{"formula": "La2Mg3SiP6", "sg": "Pnma, No. 62", "xc": "r2SCAN", "mean Bader basin volume (La) [Å³]": 21.1, "mean Bader basin volume (Mg) [Å³]": 6.2, "mean Bader basin volume (Si) [Å³]": 9.3, "mean Bader basin volume (P) [Å³]": 30.6}
{"formula": "CsTl2Bi2Cl9", "sg": "P-3m1", "xc": "r2SCAN+rVV10", "calculated least direct gap with spin-orbit coupling [eV]": 2.30}
{"formula": "TaSbSe4", "sg": "C2/m", "xc": "r2SCAN+rVV10", "nearest neighbours (Ta–Se) [Å]": 2.56, "nearest neighbours (Sb–Se) [Å]": 2.78}
{"formula": "C9H13NO3", "sg": "P2_1, No. 4", "xc": "r2SCAN", "r2SCAN gap without the coupling [eV]": 3.81}
{"formula": "Au8In2Ge", "sg": "Immm, No. 71", "xc": "r2SCAN", "states at the Fermi level per eV per atom of its element (Au 5d)": 0.10, "states at the Fermi level per eV per atom of its element (In 5s)": 0.13, "states at the Fermi level per eV per atom of its element (In 5p)": 0.36, "states at the Fermi level per eV per atom of its element (Ge 4s)": 0.095, "states at the Fermi level per eV per atom of its element (Ge 4p)": 0.59}
{"formula": "Tl2NpCl4F2", "sg": "C2/m, No. 12", "xc": "r2SCAN+rVV10 shifted to the HSE06 gap", "refractive index at long wavelengths": 1.88, "electronic permittivity": 3.53, "refractive index at 589 nm": 1.92, "birefringence at long wavelengths": 0.092, "birefringence at 589 nm": 0.102, "Abbe number": 34}
{"formula": "K2Na2P4O12·2H2O", "sg": "P-1", "xc": "r2SCAN", "elastic constant (C45) [GPa]": 0.5, "elastic constant (C46) [GPa]": 1.5, "elastic constant (C56) [GPa]": 0.1}
{"formula": "Al2SnO(BO3)2", "sg": "R32, No. 155", "xc": "r2SCAN", "electron mass (in the ab plane) [m_e]": 1.8, "electron mass (along c) [m_e]": 2.8}
{"formula": "CoPtS4", "sg": "P2/m, No. 10", "xc": "r2SCAN+rVV10", "nearest neighbours (Co–S) [Å]": 2.25, "nearest neighbours (Pt–S) [Å]": 2.37}
{"formula": "CoRhGa2", "sg": "P4/mmm, No. 123", "xc": "r2SCAN", "nearest neighbours (Co–Ga) [Å]": 2.50, "nearest neighbours (Rh–Ga) [Å]": 2.59}
{"formula": "Y3RhPt2In2Ge", "sg": "Amm2, No. 38", "xc": "r2SCAN", "volume [Å³/atom]": 20.7}
{"formula": "Ho4Zr3O12", "sg": "P-1", "xc": "r2SCAN", "distance to the next valence band [eV]": 0.00}
{"formula": "HfNi5Sb", "sg": "P4/mmm, No. 123", "xc": "r2SCAN", "width of hyperbolic range [eV]": 0.00, "mean interband ε2 from 800 to 2500 nm": 44}
{"formula": "YAgSnSe3", "sg": "Cmcm, No. 63", "xc": "r2SCAN", "electrons per atom (filled shells, Se 4p)": 4.7, "band centre from the valence band top (filled shells, Se 4p) [eV]": -2.45}
{"formula": "MgTiF5", "sg": "C2/c, No. 15", "xc": "r2SCAN+U", "electron density of states mass [m_e]": 30, "effective density of conduction states at 300 K [per cm³]": 4.1e+21, "distance to the next conduction band of its spin [eV]": 0.12, "hole density of states mass [m_e]": 32, "effective density of valence states at 300 K [per cm³]": 4.6e+21}
{"formula": "Gd(SeO3)Br", "sg": "Pnma", "xc": "r2SCAN", "largest spin moment within a sphere [μB]": 6.85, "mean spin splitting in the top 1 eV of filled states [eV]": 0.008, "mean spin splitting in the bottom 1 eV of empty states [eV]": 0.005, "best other order less best altermagnet [meV per magnetic atom]": 0.0}
{"formula": "RbK2Zn2F7", "sg": "I4/mmm, No. 139", "xc": "r2SCAN shifted to the HSE06 gap", "onset of direct absorption at 1 per μm [eV]": 8.03, "calculated onset above band gap [eV]": 1.37, "onset of direct absorption at 10 per μm [eV]": 8.35, "direct absorption at 589 nm [per μm]": 0.00, "efficiency of an ideal solar cell 0.5 μm thick by direct absorption [%]": 0.0}
{"formula": "Ca2YSe3", "sg": "P-3m1", "xc": "r2SCAN+rVV10", "calculated band gap [eV]": 0.00}
{"formula": "Li2CuW2O8", "sg": "P-1, No. 2", "observed": "ordered moment 0.65 μB (for Cu, 1.5 K, neutron powder diffraction)", "xc": "r2SCAN+U", "largest spin moment within a sphere [μB]": 0.73}
{"formula": "AsS2", "sg": "P2_1, No. 4", "xc": "r2SCAN+rVV10", "distance to the next valence band [eV]": 0.16}
{"formula": "ScCoSb", "sg": "F-43m, No. 216", "xc": "r2SCAN", "permittivity at 633 nm (ε1)": 11, "permittivity at 633 nm (ε2)": 11}
{"formula": "Cr(SO4)2", "sg": "R3, No. 146", "xc": "r2SCAN+U", "calculated band gap [eV]": 0.00}
{"formula": "C10H12O8", "sg": "P-1, No. 2", "observed": "volume 9.75 Å³/atom (110 K, diffraction)", "xc": "r2SCAN+rVV10", "volume [Å³/atom]": 9.2}
{"formula": "KFeSe2", "sg": "C2/c, No. 15", "xc": "r2SCAN+rVV10", "distance to the next valence band of its spin [eV]": 0.29}
{"formula": "YbPuO4", "sg": "R-3m, No. 166", "xc": "r2SCAN+U", "mean Bader basin volume (Yb) [Å³]": 11.9, "mean Bader basin volume (Pu) [Å³]": 13.9, "mean Bader basin volume (O) [Å³]": 12.1}
{"formula": "NdCr2B6", "sg": "Immm, No. 71", "xc": "r2SCAN", "electrons per atom (filled shells, Nd 5d)": 2.1, "band centre from the Fermi level (filled shells, Nd 5d) [eV]": -3.74, "electrons per atom (filled shells, Cr 3d)": 5.0, "band centre from the Fermi level (filled shells, Cr 3d) [eV]": -2.87, "electrons per atom (filled shells, B 2p)": 2.5, "band centre from the Fermi level (filled shells, B 2p) [eV]": -4.95}
{"formula": "K2ZrNb6Cl18", "sg": "R-3, No. 148", "xc": "r2SCAN", "energy above hull [meV/atom]": 31, "cohesive energy [eV/atom]": 4.27, "density [g/cm³]": 3.56}
{"formula": "EuNpO3", "sg": "Pnma, No. 62", "xc": "r2SCAN+U", "energy above hull [meV/atom]": 22, "density [g/cm³]": 9.27}
{"formula": "Ba3CrNp2O9", "sg": "P-3m1, No. 164", "xc": "r2SCAN", "energy above hull [meV/atom]": 4, "cohesive energy [eV/atom]": 6.12, "density [g/cm³]": 7.86, "formation energy with spin-orbit coupling [eV/atom]": -3.209}
{"formula": "CH7N7O4", "sg": "P-1, No. 2", "xc": "r2SCAN+rVV10", "mean Bader basin volume (C) [Å³]": 4.1, "mean Bader basin volume (H) [Å³]": 2.8, "mean Bader basin volume (O) [Å³]": 14.9, "mean Bader basin volume (N) [Å³]": 12.1}
{"formula": "HfZrMoPt", "sg": "F-43m, No. 216", "xc": "r2SCAN", "interband ε2 (3 eV)": 24, "interband ε2 (5 eV)": 10}
{"formula": "La3Mg7Ag4", "sg": "C2/m, No. 12", "xc": "r2SCAN", "unscreened plasma energy of free electrons [eV]": 2.97, "least unscreened plasma energy over polarisations [eV]": 2.38, "lowest plasmon [eV]": 10.41, "plasmonic quality −ε1/ε2 at 633 nm": 0.90, "sunlight absorbed by an opaque piece [%]": 31, "daylight through a 10 nm film [%]": 34}